Computed values

Calculations on Nb (space group Im-3m) (at 1.5 GPa) with WC yield a density of states within about 0.2 eV of the Fermi level of 1.483 states/eV per atom and a mean Fermi velocity of 5.735 10⁵ m/s.
With revPBE, we obtain for hcp Hf (space group #194) (under 4 GPa) a computed band gap of 0.00 eV. In experiments on Hf (P63/mmc) at ambient pressure, the band gap is 0 eV (a metal, no gap).
With HSE06@PBE, we obtain for ordered Ge$_{0.25}$Si$_{0.75}$ (space group #156) (-0.5% uniaxial strain parallel to [0001]) a computed smallest direct gap of 1.273 eV.
With B3PW91, we obtain for InAlP2 (space group P-4m2) (+0.8% biaxial strain in the (100) plane) a computed band gap of 2.72 eV. In the lab, Al0.5In0.5P (alloy, F-43m) shows a smallest direct gap of 2.61 eV (film, 6e+17 carriers per cm³, p-type cladding layer in laser structure, photoreflectance).